crystal & space group & system & experimental value & theory & remark & result \\
\hline
GeSi11 & P1 & - & - & GFN1-xTB (tight binding) & - & theoretical energy gap 0.51 eV \\
Ge2SbGaTe5 & #156 & - & - & LDA & - & formation energy from the elements -0.11 eV atom⁻¹ \\
Ti4CN3 & #221 & - & - & PBEsol & - & a-axis lattice constant 4.227 Å \\
CdHgZnS3 & #156 & Cu atom occupying a Zn lattice site (Cu_Zn), biaxially strained by +2% in the ordered crystal's own (0001) plane, 1 out of 4 & - & PBE & - & substitution energy 1.70 eV \\
In3GaSe4 & Cm & neutral Se vacancy (site 1 of 4), under +1% of biaxial strain in the (10-10) plane, 32-atom cell, from the pure elements & - & r2SCAN & doubtful: it includes the strain energy of another functional's geometry & formation energy 3.03 eV \\
Li2AgBr3 & C2/m & (010) surface, 18.0 Å film & - & PBE+D3(BJ) & - & E_vac − E_VBM 5.74 eV \\
alpha-cristobalite silica(100) surface & - & 10.1 Å thin film & bulk SiO2 (phase not stated): band gap = 9.0 eV (300 K) & PBE & - & theoretical energy gap 2.52 eV \\
NbSiAs & #129 & - & - & r2SCAN & doubtful: it includes the strain energy of another functional's geometry & formation energy from the elements -0.65 eV atom⁻¹ \\
rutile germanium dioxide & #136 & neutral Ge vacancy (V_Ge), (001)-oriented, in-plane biaxial strain of -0.5%, supercell size 24 atoms & undoped GeO2 (rutile, P42/mnm): band gap = 4.68 eV (10 K, optical absorption) & PBEsol & doubtful: the moment doesn't fit the electron count, so bands are partly filled on this k-mesh & theoretical max. energy gap near EF 1.955 eV; theoretical highest occupied to lowest unoccupied eigenvalue gap 0.000 eV \\
TiNbB4 & P6/mmm & P substituting for B, 1 in 16 & - & PBEsol & - & density of electronic states g(E) within roughly 0.4 eV on either side of the Fermi level 0.313 states/eV per atom \\
RuRhGa2 & Fm-3m & neutral Rh vacancy, 32-atom cell & - & PBEsol & - & density of electronic states g(E) within roughly 0.4 eV on either side of the Fermi level 0.373 states/eV per atom \\
Zn2SnGeN4 & #7 & - & - & PET-OMat-S (machine-learned potential) & - & formation energy from the elements -0.11 eV atom⁻¹ \\
HgSnNP(11-20) surface & #156 & 5.9 Å thin film & - & PBE & - & work function φ 4.89 eV \\
tungsten sulfoselenide & #187 & Cl atom occupying a S lattice site (Cl_S), 1-in-8 replacement & - & rev-vdW-DF2 & doubtful: it includes the strain energy of another functional's geometry & substitution energy 1.59 eV \\
PtNiSi2 & #26 & neutral Pt interstitial (Pt_i), supercell size: 32 atoms & - & PBE & - & density of electronic states g(E) within roughly 0.4 eV on either side of the Fermi level 0.262 states/eV per atom \\
CdZnTe2 & #156 & Al atom occupying a Zn lattice site (Al_Zn) (site 3 of 3), 1-in-9 replacement & - & PBEsol & doubtful & net spin magnetisation per cell 0.092 μ_B; largest atomic spin magnetic moment 0.033 μ_B \\